Simulation summary

PBE run on tetragonal Al5N3As2 (I-4m2, tetragonal), (100) facet, 3.5 Å film finished: surface formation energy = 0.62 J m-2
LDA run on orthorhombic magnesium chloride (MgCl2) (Pmma, orthorhombic), two-dimensional structure, 3 layers finished: IP = 7.73 eV
SevenNet-0+D3(BJ) (machine-learned potential) run on SrTeO3 (P21/m) finished: atomic volume = 16.3 A^3/atom [experimental value: SrTeO3 (C2): volume = 17.89 Å³/atom (295 K, diffraction)]
PET-MAD-S 1.6+D3(BJ) (machine-learned potential) run on zinc-blende gallium phosphide (F-43m, cubic) finished: G_VRH = 50.43 GPa, polycrystalline Young's modulus (Hill) = 125.3 GPa, second-order elastic constant C11 = 126.0 GPa, second-order elastic constant C12 = 58.40 GPa, second-order elastic constant C44 = 65.94 GPa, Poisson's ratio νH in the Hill approximation = 0.242 [experimental value: shear modulus = 58 GPa (zincblende, isotropic polycrystal average), Young's modulus = 140 GPa, C11 = 140 GPa, C12 = 62.5 GPa (cubic, single crystal), C44 = 70.3 GPa (cubic), Poisson's ratio = 0.307 (zincblende)]
rev-vdW-DF2 run on trigonal ordered MoSe0.25Te1.75 (P3m1, trigonal), neutral vacant molybdenum site (Va_Mo) (site 4 of 4), 36-atom cell (remark: doubtful) finished: M_tot per cell = 0.346 μ_B, largest local spin magnetic moment μ_spin = 0.033 μ_B
PBE run on rhombohedral ordered Al0.5InGa0.5O3 (R3, rhombohedral) finished: volumetric mass density = 6.353 g/cm³, avg. NN distance rNN = 1.976 angstrom, a-axis length = 5.265 angstrom, c-axis length = 13.80 angstrom, average nearest-neighbor distance around In (CN = 6) = 2.209 angstrom, average nearest-neighbor distance around Al (CN = 6) = 1.964 angstrom
r²SCAN+rVV10 run on B1 lead telluride, (001) facet, 16.4 Å film finished: E_vac − E_CBM = 3.68 eV [experimental value: PbTe (Fm-3m): electron affinity = 4.7 eV]
PBEsol run on Fe2SnGe (P-6m2), Ga substituting for Sn (site 3 of 3), 11.1% Ga finished: a-axis length = 4.979 angstrom, c-axis length = 8.643 angstrom, average bond length at the dopant site (9 nearest neighbors) = 2.602 angstrom, atomic volume change ΔΩ/Ω0 = -1.129 %
PET-OMat-S (machine-learned potential) run on monoclinic CaY2Se4 (P2/m, monoclinic) finished: atomic volume = 28.8 A^3/atom
vdW-DF-cx run on monoclinic AlNbN2Br2 (Pm, monoclinic), two-dimensional structure, 1 layer (remark: doubtful) finished: E_vac − E_CBM = 4.53 eV
r2SCAN run on rhombohedral cesium oxide (Cs2O) (R-3m, rhombohedral), (11-20) facet, 10.7 Å film (remark: doubtful: it includes the strain energy of another functional's geometry) finished: surface formation energy = 0.21 J m-2
LDA run on monoclinic ordered Cd0.75Zn0.25Te0.25S0.25Se0.5 (Cm, monoclinic) finished: calculated band-gap energy = 0.50 eV